GGA-PBEsol run on PtNiGeSi (Pm), (100) in-plane biaxial strain of +1% finished: volume = 14.1 Å³/atom
PET-OMat-S (machine-learned potential) run on PdSi (Pmmn), at 1.5 GPa finished: volume = 14.3 Å³/atom [measured: PdSi (Pnma) at ambient pressure: volume = 14.65 Å³/atom (diffraction)]
GGA-PBEsol run on spinel V3O4 finished: volume = 10.2 Å³/atom
r²SCAN run on calcite-type AlBO3 (R-3c) finished: volume = 7.9 Å³/atom [measured: volume = 7.91 Å³/atom (diffraction)]
MACE-MPA-0 (machine-learned potential) run on SrPbTi2O6 (P4/mmm), +1% biaxial strain in the (001) plane finished: volume = 12.6 Å³/atom
GGA-PBEsol run on Ti2GaSeS2 (C2), -1.2% uniaxial strain along [010] finished: volume = 16.1 Å³/atom
GGA-PBEsol run on Ba2TiRuO6 (P4/mmm), (001) in-plane biaxial strain of -1% finished: volume = 12.4 Å³/atom
rev-vdW-DF2 run on AuO2F6 (P-1) (remark: doubtful: two programs disagree under rev-vdW-DF2) finished: volume = 13.0 Å³/atom [measured: volume = 13.06 Å³/atom (diffraction)]
MACE-MPA-0 (machine-learned potential) run on AuAg3 (Cmmm) finished: volume = 17.9 Å³/atom
rev-vdW-DF2 run on ordered Mo0.75W0.25Te2 (Imm2) finished: volume = 25.4 Å³/atom
GGA-PBE run on Sn3GeSi2N8 (Pm), +2% uniaxial strain along [001] finished: volume = 13.9 Å³/atom
GGA-PBE run on Ru2Pd2Si3Ge (Pm) finished: volume = 14.5 Å³/atom
SevenNet-0 (machine-learned potential) run on alpha-tungsten disilicide finished: volume = 13.7 Å³/atom [measured: volume = 13.48 Å³/atom (diffraction)]
PET-MAD-S 1.6 (machine-learned potential) run on YRe2SiC (Cmcm) finished: volume = 15.5 Å³/atom
r²SCAN run on Pb2FeNbO6 (P4/mmm) finished: volume = 12.8 Å³/atom
GGA-PBEsol run on ZrNi2 (Fd-3m) finished: volume = 13.6 Å³/atom [measured: volume = 13.84 Å³/atom (diffraction)]